Calculations on the point defect V_{Ag}× in PdAu9Ag2 (space group P4/mmm, No. 123) (24-atom simulation cell) with vdW-DF2 yield a density of states within about 0.4 eV of the Fermi level of 0.310 states/eV per atom.
Calculations on Zr4PtCu (space group P4/mmm, No. 123) with r²SCAN yield a density of states within about 0.4 eV of the Fermi level of 0.672 states/eV per atom.
Calculations on Ta6GaSb (space group Pm-3, No. 200) with r²SCAN yield a density of states within about 0.4 eV of the Fermi level of 0.921 states/eV per atom.
With BEEF-vdW, we obtain for the point defect V_{Pt}× in RhPtCu2 (space group P4/mmm, No. 123) (32-atom simulation cell) a density of states within about 0.4 eV of the Fermi level of 1.331 states/eV per atom.
In experiments on MnCoGe (P63/mmc), the ordered moment is 2.4 μB (hexagonal Ni2In-type, for Mn, NMR). Calculations on MnCoGe (space group P63/mmc, No. 194) with WC yield a density of states within about 0.4 eV of the Fermi level of 0.791 states/eV per atom, a spin polarisation near the Fermi level of -11.38 % and a largest spin moment on one atom of 2.414 μB.
With PBEsol, we obtain for the point defect V_{In}× (site 3 of 3) in Mg4AgIn5 (space group P4/mmm, No. 123) (40-atom simulation cell) a density of states within about 0.4 eV of the Fermi level of 0.398 states/eV per atom.
With HSE06, we obtain for Ti2MnRh2CuGa2 (space group P-4m2, No. 115) a density of states within about 0.4 eV of the Fermi level of 0.252 states/eV per atom.
Calculations on the point defect V_{Ga}× (site 2 of 3) in Mg2AgGa8 (space group P4/mmm, No. 123) (33-atom simulation cell) with HSE03 yield a density of states within about 0.4 eV of the Fermi level of 0.330 states/eV per atom.